Computed values

Calculations on FeV₂ (Fddd) with r2SCAN yield a volume of 12.2 Å3/atom. With r2SCAN+D3(BJ), we obtain for Br₂CdO₂Sr₂ (C2/m) a volume of 22.8 Å3/atom. Calculations on Al₅As₂P₃ (Imm2) (at p = 2 GPa) with r2SCAN yield a volume of 20.9 Å3/atom. Calculations on Ga₄O₇Sr (C2/c) (under uniaxial strain of +0.8% in the [001] direction) with r2SCAN+D4 yield a volume of 14.1 Å3/atom. Measurements on unstrained Ga4O7Sr (C2/c) find a volume of 14.11 Å³/atom (diffraction). With AM05, we obtain for Cu₂LaZn₂ (I4/mmm) (+3% equibiaxial strain in (110)) a volume of 17.9 Å3/atom. Calculations on MgAl2SnAs4 (I-42m) with TM yield a volume of 24.7 Å3/atom. Calculations on CuGe₂La₂Pd (P6̄m2) (at p = 6 GPa) with MACE-MPA-0 (machine-learned potential) yield a volume of 21.3 Å3/atom. With r2SCAN, we obtain for Ga2AlAsSe3 (Cm) a volume of 24.6 Å3/atom. Calculations on Mg2Pt4Zn2B (I4/mmm) with PBEsol yield a volume of 14.3 Å3/atom. Calculations on HgTe (F4̄3m) (under uniaxial strain of +2% in the [111] direction) with r2SCAN yield a volume of 35.8 Å3/atom. Experimentally, unstrained HgTe (F-43m) has a volume of 34.01 Å³/atom (diffraction). Calculations on RuB2-type B₂Os with revTPSS yield a volume of 9.1 Å3/atom. Measurements on it find a volume of 9.18 Å³/atom (diffraction). Calculations on BeGeMgTe₄ (I4̄) with HSE06 yield a volume of 30.3 Å3/atom. Calculations on LiMg₂NS (P4/mmm) with WC yield a volume of 13.5 Å3/atom. With MACE-MPA-0 (machine-learned potential), we obtain for InMgSrZn (R3m) a volume of 28.6 Å3/atom. Calculations on CdSe₄Zn₃ (Amm2) with HISS+SOC yield a volume of 25.3 Å3/atom. Calculations on defect chalcopyrite Ga₂MnS₄ (-3% equibiaxial strain in (001)) with HSE06 yield a volume of 21.7 Å3/atom. Measurements on unstrained Ga2MnS4 (C2/c) find a volume of 20.77 Å³/atom (diffraction). With LDA, we obtain for beta-cristobalite O₂Si (I4̄2d) (+0.8% equibiaxial strain in (001)) a volume of 14.9 Å3/atom. In experiments on unstrained O2Si (P3121), the volume is 12.58 Å³/atom (diffraction). With PBEsol, we obtain for Ba2InGa3 (Cm) a volume of 26.4 Å3/atom. With BEEF-vdW, we obtain for Fe₂MnNi (R3̄m) a volume of 12.2 Å3/atom. With TM, we obtain for AlIrMoW (Pmmm) a volume of 14.8 Å3/atom. With MS0, we obtain for HfTi2Al4 (I4/mmm) a volume of 17.0 Å3/atom. Calculations on Al₇Co (P2/m) with r2SCAN yield a volume of 14.7 Å3/atom. With SevenNet-0 (machine-learned potential), we obtain for chalcopyrite CuAlSe2 (I-42d) a volume of 22.2 Å3/atom. In the lab, it shows a volume of 21.54 Å³/atom (diffraction). With r2SCAN, we obtain for BiCuOSe (P4/nmm) (-0.75% equibiaxial strain in (001)) a volume of 17.2 Å3/atom. Calculations on FrBa2F5 (I4/mmm) with r2SCAN yield a volume of 22.6 Å3/atom. With r2SCAN, we obtain for AlN₄Sc₂Y (R3̄m) (at p = 9 GPa) a volume of 10.9 Å3/atom. With r2SCAN+rVV10, we obtain for CrGa₂Te₄ (P3̄m1) a volume of 29.5 Å3/atom. With PBEsol, we obtain for ZnGa2SeS3 (Cm) a volume of 21.1 Å3/atom. With PBEsol, we obtain for orthorhombic GeNi (under uniaxial strain of -1.5% in the [010] direction) a volume of 13.1 Å3/atom. In the lab, unstrained GeNi (Pnma) shows a volume of 13.40 Å³/atom (diffraction). With MACE-MPA-0 (machine-learned potential), we obtain for Cs2KRhH6 (Fm-3m) a volume of 17.2 Å3/atom. With PET-OMAD-S (machine-learned potential), we obtain for BaO₁₀Si₂Sr₅ (Fmm2) (-3.6% equibiaxial strain in (001)) a volume of 14.0 Å3/atom. With PET-OMat-S (machine-learned potential), we obtain for BaCaCdZn (F4̄3m) a volume of 31.9 Å3/atom.